With SOGGA11, we obtain for VGe2 (#139) an E_form of -0.26 eV/atom.
Calculations on SrSn5 (P6/mmm) with SOGGA11 yield an E_form of -0.42 eV/atom.
Calculations on CuAgNa2Te2 (#187) with mBEEF yield an E_form of -0.59 eV/atom.
Calculations on ordered CaSe0.25Te0.75 (#160) with DFT-r2SCAN yield an E_form of -1.72 eV/atom.
With DFT (LDA), we obtain for ordered LiHgTe0.5Se0.5 (#12) (remark: doubtful: it includes the strain energy of another functional's geometry) an E_form of -0.55 eV/atom.
Calculations on HfZrAl4 (F-43m) with DFT-PBEsol yield an E_form of -0.50 eV/atom.
With SCAN, we obtain for BeMgCd2Te4 (P-42m) (remark: doubtful: it includes the strain energy of another functional's geometry) an E_form of -0.57 eV/atom.
Calculations on Al3Ru4Ta (#123) with DFT-PBEsol yield an E_form of -0.69 eV/atom.
With DFT-r2SCAN, we obtain for Sn2PtNi (#164) an E_form of -0.43 eV/atom.
With DFT-r2SCAN, we obtain for Al2TiLa5C2 (#139) an E_form of -0.28 eV/atom.
With DFT-r2SCAN, we obtain for SnZnBa2 (#225) an E_form of -0.53 eV/atom.
Calculations on Rb6Cl2I3Br (#5) with rev-vdW-DF2 (remark: doubtful: it includes the strain energy of another functional's geometry) yield an E_form of -1.90 eV/atom.
Calculations on Ta3VRh4 (I4/mmm) with r2SCAN+rVV10 (remark: doubtful: it includes the strain energy of another functional's geometry) yield an E_form of -0.46 eV/atom.
With LAK, we obtain for ZnIrLaY (#216) an E_form of -0.61 eV/atom.
Calculations on ordered Mg0.4Hg0.6O (#139) with DFT (LDA) (remark: doubtful: it includes the strain energy of another functional's geometry) yield an E_form of -1.46 eV/atom.
Calculations on ordered In0.5Ga1.5Te5 (#8) with PET-MAD-S 1.6+D3(BJ) (machine-learned potential) yield an E_form of -0.30 eV/atom.
Calculations on antiperovskite Li3OI with DFT-PBEsol yield an E_form of -1.61 eV/atom.
With DFT-PBEsol, we obtain for Zn3Ge5 (R-3m) an E_form of 0.21 eV/atom.
Calculations on PdMoZr2 (#123) with DFT-PBEsol yield an E_form of -0.42 eV/atom.
Calculations on ZnNaRbS2 (#15) with MS0 (remark: doubtful: it includes the strain energy of another functional's geometry) yield an E_form of -1.12 eV/atom.
Calculations on BaSiF6 (#225) with rSCAN (remark: doubtful: it includes the strain energy of another functional's geometry) yield an E_form of -3.72 eV/atom. As measured, BaSiF6 (R-3m) has a formation enthalpy of -2894 kJ/mol (298 K).
Calculations on BaAs2Bi (#12) with DFT-HSE06 (remark: doubtful: it includes the strain energy of another functional's geometry) yield an E_form of -0.61 eV/atom.
With SCAN+rVV10, we obtain for Cu2YP2 (#164) an E_form of -0.83 eV/atom.
Calculations on Ba4NaB3N6 (#229) with DFT-PBEsol yield an E_form of -1.07 eV/atom.
With DFT (LDA), we obtain for TeBiBr (#156) an E_form of -0.60 eV/atom. When TeBiBr (P3m1) is measured, the formation enthalpy is -127.2 kJ/mol (298 K, from decomposition vapour pressure data).
Calculations on ordered GeS0.5Se0.25Te0.25 (#12) with DFT-r2SCAN yield an E_form of -0.08 eV/atom.
With DFT-r2SCAN, we obtain for Ba2SrTl2AsP3 (Cm) an E_form of -0.81 eV/atom.
Calculations on Al3As2Sb (#44) with r2SCAN+D4 (remark: doubtful: it includes the strain energy of another functional's geometry) yield an E_form of -0.46 eV/atom.
Calculations on CuRh2Zr (#123) with DFT-HSE06 yield an E_form of -0.78 eV/atom.
With RPA@r2SCAN, we obtain for IrCsS2 (#166) an E_form of -0.86 eV/atom.
With LAK, we obtain for ZnAuLa (#187) an E_form of -0.72 eV/atom.
With DFT-r2SCAN, we obtain for Tl2PtBr5F (I4mm) an E_form of -0.98 eV/atom.